PBE0@PBE gives trigonal MgZn3S2Se2 (space group P3m1) (+3% uniaxial deformation along [1-100], cell otherwise fixed) a calculated minimum vertical band gap of 3.244 eV.
Experimentally, Co2C (Pnnm) has a volume of 9.38 Å³/atom (diffraction). DFT-LDA gives orthorhombic dicobalt carbide (space group Pnnm) an atomic volume of 9 Å³/atom.
r2SCAN meta-GGA predicts that rhombohedral TiCrC2 (space group R-3m) has a near-Fermi-level density of states (DOS, window half-width ≈ 0.2 eV) of 0.438 states/eV per atom and an average band velocity magnitude at EF of 3.133 10⁵ m/s.
DFT-LDA gives cubic YHF (space group F-43m) a near-Fermi-level density of states (DOS, window half-width ≈ 0.2 eV) of 0.384 states/eV per atom and an average band velocity magnitude at EF of 4.663 10⁵ m/s.
EAM (force field) gives Fe3Co2Pd5 (space group C2/m) a shear modulus (VRH average) of 57.94 GPa, a VRH Young's modulus of 157.3 GPa, a Poisson's ratio (Voigt–Reuss–Hill average) of 0.357, a speed of sound (longitudinal, polycrystalline) of 5.050 km s⁻¹, a polycrystalline transverse sound velocity of 2.379 km s⁻¹ and a θD from elastic constants of 336.8 K.
As measured, Ba2YInSe5 (Cmc21) has a band gap of 2.31 eV (powder, diffuse reflectance). HSE06@PBE predicts that Ba2YInSe5 (space group Cmc21) has a calculated minimum vertical band gap of 1.945 eV.
In experiments on unstrained Sr2TiO4 (I4/mmm), the band gap is 3.5 eV (powder, UV-Vis against BaSO4). r2SCAN meta-GGA predicts that layered perovskite strontium orthotitanate (ε_[100] = -1%, uniaxial) has a calculated energy gap of 2.5 eV.
DFT-LDA predicts that tetragonal GaAl3Sb4 (space group P-4m2) has a hole effective mass (harmonic mean over directions) of 0.140 m0.